Computed values

Task: estimate the PBE+U result for La3Mn2O7 (Cmcm, No. 63).
Answer: largest atomic spin magnetic moment 4.280 μB

Q: What does GGA-PBE give for La2Fe2Zn3Pb (Cmcm, No. 63)?
A: The largest atomic spin magnetic moment is 2.270 μB.

Task: estimate the GGA-PBE result for TiCo2As12 (C2/c, No. 15).
Answer: largest atomic spin magnetic moment 0.000 μB

In experiments on unstrained Li2MnO3 (C2/m), the ordered moment is 2.296 μB (single crystal, for Mn, 10 K, single-crystal neutron diffraction).
Q: What does GGA-PBEsol give for monoclinic Li2MnO3 ([100] axis strained uniaxially by +1.5%) (remark: not the ground state)?
A: The largest atomic spin magnetic moment is 2.418 μB, the strain energy Es is 1.505 meV per atom and the uniaxial stress (tension positive) is 3.934 GPa.

Task: estimate the vdW-DF2 result for VW2NbS8 (P3m1, No. 156).
Answer: largest atomic spin magnetic moment 0.848 μB

Q: What does GGA-PBEsol give for Sr2MnFeO6 (P4/mmm, No. 123)?
A: The largest atomic spin magnetic moment is 2.791 μB.

Task: estimate the r²SCAN result for K2Co4Zn2O7 (P42/mnm, No. 136).
Answer: largest atomic spin magnetic moment 2.550 μB

Q: What does r²SCAN give for NaLi2VO3 (P42/mnm)?
A: The largest atomic spin magnetic moment is 1.700 μB.

Q: What does GGA-PBE give for Ca2TiRuO6 (I4/m, No. 87) (remark: doubtful)?
A: The largest atomic spin magnetic moment is 1.063 μB.

Task: estimate the HSE03 result for CrMn3Te4 (C2/m, No. 12).
Answer: largest atomic spin magnetic moment 4.440 μB

Experiment gives unstrained MnPS3 (monoclinic layered, antiferromagnetic, C2/m) an ordered moment of 4.43 μB (for Mn, neutron powder diffraction).
Task: estimate the rev-vdW-DF2 result for manganese thiophosphate (C2/m, No. 12) (+5.4% shear deformation between [010] and [100]).
Answer: largest atomic spin magnetic moment 4.148 μB, strain energy Es 5.947 meV per atom and shearing stress 1.786 GPa

When unstrained CuF2 (monoclinic distorted rutile, P21/c) is measured, the ordered moment is 0.75 μB (for Cu, neutron powder diffraction).
Q: What does r²SCAN give for monoclinic copper difluoride ([001] axis strained uniaxially by -1.5%) (remark: not the ground state)?
A: The largest atomic spin magnetic moment is 0.788 μB.

Task: estimate the r²SCAN result for RbSi3VO9 (P-6c2, No. 188).
Answer: largest atomic spin magnetic moment 0.000 μB

Task: estimate the HSE06 result for Bi2FeAlO6 (R-3, No. 148) (+2% equibiaxial strain in (0001), other strain components zero).
Answer: largest atomic spin magnetic moment 4.218 μB

Task: estimate the PBE+U result for RbK3Mn2F12 (P-4m2, No. 115).
Answer: largest atomic spin magnetic moment 2.970 μB

Task: estimate the GGA-PBEsol result for a sheet of Cr2F3Cl3.
Answer: largest atomic spin magnetic moment 2.714 μB

Q: What does HSE06 give for double perovskite Ba2LaIrO6 (R-3, No. 148) (biaxial ε∥ = +2.4%, (0001) plane)?
A: The largest atomic spin magnetic moment is 1.302 μB.

Q: What does PBE+U give for ScBiFe2O6 (R3, No. 146) (remark: not the ground state)?
A: The largest atomic spin magnetic moment is 4.194 μB.

Task: estimate the HSEsol result for vanadium dibromide (P-3m1, No. 164) (remark: not the ground state).
Answer: largest atomic spin magnetic moment 2.688 μB

Q: What does r²SCAN give for Ca2HfCrO6 (Pm, No. 6)?
A: The largest atomic spin magnetic moment is 1.980 μB.

Q: What does GGA-PBEsol give for SbFeO3 (R3c, No. 161) (+1% equibiaxial strain in (0001), other strain components zero)?
A: The largest atomic spin magnetic moment is 3.462 μB, the strain energy Es is 1.778 meV per atom and the mean biaxial stress (tension positive) is 2.368 GPa.

Task: estimate the GGA-PBE result for VCu6Sn6 (Cmmm).
Answer: largest atomic spin magnetic moment 2.400 μB

Q: What does GGA-PBE give for MgMnSe2 (Cm, No. 8) (+1.5% equibiaxial strain in (001), other strain components zero)?
A: The largest atomic spin magnetic moment is 4.362 μB, the strain energy Es is 3.687 meV per atom and the mean biaxial stress (tension positive) is 1.497 GPa.

Task: estimate the r²SCAN result for Ba3CoRhO6 (C2/c, No. 15).
Answer: largest atomic spin magnetic moment 2.760 μB

Task: estimate the LDA result for Bi2TiFeO6 (Amm2, No. 38).
Answer: largest atomic spin magnetic moment 3.678 μB

Task: estimate the GGA-PBE result for LaCo2In7 (I4/mmm, No. 139).
Answer: largest atomic spin magnetic moment 0.460 μB

Task: estimate the GGA-PBE result for SrMgNi (Pnma, No. 62).
Answer: largest atomic spin magnetic moment 0.000 μB

Task: estimate the GGA-PBEsol result for a sheet of CrPS4 (+0.5% biaxial strain in its plane).
Answer: largest atomic spin magnetic moment 2.613 μB, strain energy Es 0.191 meV per atom and mean in-plane 2D stress (positive = tensile) 0.355 N/m

Experimentally, CuMnO2 (C2/m) has an ordered moment of 3.03 μB (for Mn, 4 K, neutron powder diffraction).
Task: estimate the PW91 result for CuMnO2 (C2/m, No. 12) (remark: not the ground state).
Answer: largest atomic spin magnetic moment 3.525 μB

Task: estimate the GGA-PBEsol result for Ca2Mn2N (P4/mmm, No. 123) (biaxial ε∥ = +0.5%, (001) plane) (remark: doubtful: differences from other cells or methods may come from unequal k-meshes, smearings or other settings).
Answer: largest atomic spin magnetic moment 3.874 μB

Task: estimate the PBE+U result for EuMgGe (Pnma, No. 62).
Answer: largest atomic spin magnetic moment 6.750 μB

Q: What does r²SCAN give for Mn3AsO4F3 (R3, No. 146)?
A: The largest atomic spin magnetic moment is 4.540 μB.